When TaW2Mo (Imm2) is calculated with r2SCAN+SOC, the volume per atom is 16.3 Å³ per atom. When tetragonal CaPtGeSi2 (I4mm) is calculated with MACE-MPA-0 (machine-learned potential), the volume per atom is 18.7 Å³ per atom. We ran PBEsol on monoclinic BaAs3 (C2/m) and found that its volume per atom is 27.1 Å³ per atom. When hexagonal GdPtP (P-6m2) is calculated with SevenNet-l3i5 (machine-learned potential), the volume per atom is 19.7 Å³ per atom. When tetragonal SrMgAg5 (I-4m2) is calculated with MACE-MPA-0 (machine-learned potential), the volume per atom is 21.5 Å³ per atom. When D022 MoNi3 (I4/mmm) is calculated with r²SCAN, the volume per atom is 11.6 Å³ per atom. Experimentally, MoNi3 (Pmmn) has a volume of 11.90 Å³/atom (diffraction). We ran HSE06 on orthorhombic ScHfIr2 (Immm) and found that its volume per atom is 17.0 Å³ per atom. When tetragonal FePd4 (I4/m) is calculated with MACE-MPA-0 (machine-learned potential), the volume per atom is 14.9 Å³ per atom. We ran PBEsol on cubic Mg4Nb4FeRu3Ni4 (P-43m) and found that its volume per atom is 14.1 Å³ per atom. When rhombohedral Pb2CdSn2S5 (R-3m) is calculated with SevenNet-l3i5 (machine-learned potential), the volume per atom is 24.9 Å³ per atom. We ran r²SCAN on hexagonal Zr2TiN (P63/mmc) and found that its volume per atom is 16.8 Å³ per atom. We ran PBEsol on monoclinic Lu3ScC2F4 (Cm) and found that its volume per atom is 13.2 Å³ per atom. We ran r²SCAN on cubic HfPdAgIn (F-43m) and found that its volume per atom is 18.2 Å³ per atom. When Mg4La2PtLi (Pm) is calculated with MACE-MPA-0 (machine-learned potential), the volume per atom is 24.5 Å³ per atom. We ran MACE-MPA-0 (machine-learned potential) on DyTl (Pm-3m) and found that its volume per atom is 27.6 Å³ per atom. Experimentally, it has a volume of 26.22 Å³/atom (diffraction). We ran MACE-MPA-0 (machine-learned potential) on orthorhombic VIrRh4 (Cmmm) and found that its volume per atom is 14.0 Å³ per atom.